First-principles data

With PBEsol, we obtain for cobalt replacing titanium in HfGa2-type Al<sub>2</sub>Ti (1 in 8) an a-axis lattice constant of 3.918 Å, a c lattice constant of 23.89 Å, a mean dopant-site bond length (CN = 12) of 2.775 Å and a ΔV/V (per-atom volumes) of -1.762 %.

As measured, InAs (F-43m) has a volume of 27.79 Å³/atom (diffraction). Calculations on InAs (indium arsenide) [P4<sub>2</sub>/mnm] with PBEsol yield an atomic volume of 29.8 Å3/atom.

Calculations on the (1 0 0) facet of ScNi<sub>2</sub>Ge<sub>2</sub> (scandium nickel germanide) [I4/mmm] (3.9 Å film) with SevenNet-l3i5 (machine-learned potential) yield a surface energy of 1.04 J/m^2.

With r2SCAN+rVV10, we obtain for the (10-10) facet of intermetallic NiIn<sub>6</sub>Bi<sub>2</sub> [P-62m] (13.8 Å film) a calculated energy gap of 0.00 eV.

Calculations on intermetallic Zr<sub>6</sub>FeGa<sub>2</sub> [P-62m] with LDA yield a near-Fermi-level density of states (DOS, window half-width ≈ 0.4 eV) of 1.097 states/eV per atom.

Calculations on a neutral Pd vacancy (next to 4 Mg, 6 Pd and 4 Sc) in Mg2ScPd3 [P4/mmm] (24-atom cell) with PBEsol yield a near-Fermi-level density of states (DOS, window half-width ≈ 0.4 eV) of 0.476 states/eV per atom.

Calculations on intermetallic SrRhSn [P4/nmm] with PBEsol yield a near-Fermi-level density of states (DOS, window half-width ≈ 0.2 eV) of 0.717 states/eV per atom, a Voigt–Reuss–Hill shear modulus of 28.47 GPa, an E<sub>VRH</sub> of 72.33 GPa, an elastic constant C<sub>11</sub> of 100.6 GPa, an elastic constant C<sub>12</sub> of 37.80 GPa and an elastic constant C<sub>13</sub> of 34.58 GPa.

Calculations on intermetallic Ba<sub>2</sub>Ca<sub>7</sub> [P-31m] with rSCAN (remark: doubtful: it includes the strain energy of another functional's geometry) yield an enthalpy of formation of 0.04 eV/atom.